First-principles data

Li2ZnSi2O6 (#3) was studied in RPBE (remark: doubtful), where its average electron effective mass equals 0.52 mₑ.
Experimentally, Si (Fd-3m) has a volume of 20.02 Å³/atom (298 K, diffraction). diamond cubic Si was studied in GFN1-xTB (tight binding), where its average volume per atom equals 22.0 A^3/atom.
the HfTiO4 (110) surface (#141) (7.1-Å-thick slab) was studied in PBEsol, where its VBM depth below vacuum equals 7.55 eV.
Within r2SCAN, a neutral Te vacancy (site 1 of 3) in Mo4S5Te3 (P3m1) (36-atom cell, from the pure elements) (remark: doubtful: it includes the strain energy of another functional's geometry) is found to have a defect formation energy of 1.57 eV.
Within r2SCAN+D3(BJ), BiTaS4 (#8) (remark: doubtful) is found to have a density of states N(E) averaged over approximately EF ± 0.4 eV of 0.165 states/eV per atom.
As measured, SiO2 (P41212) has a = 4.971, c = 6.928 Å (α-cristobalite). low cristobalite (SiO2) was studied in PBEsol, where its a-axis length equals 5.047 Å and its c-axis lattice parameter equals 7.037 Å.
Experiment gives YTiO3 (Pnma) an ordered moment of 0.77 μB (powder, for Ti, low temperature, neutron diffraction). Within optB88-vdW, YTiO3 (#161) is found to have a density of states N(E) averaged over approximately EF ± 0.4 eV of 0.423 states/eV per atom and a largest local magnetic moment (spin contribution) of 0.822 μ_B.
The (11-20) surface of GeSi5 (P3m1) (3.9 Å film, hydrogen-capped) was studied in PBE, where its VBM depth below vacuum equals 5.10 eV.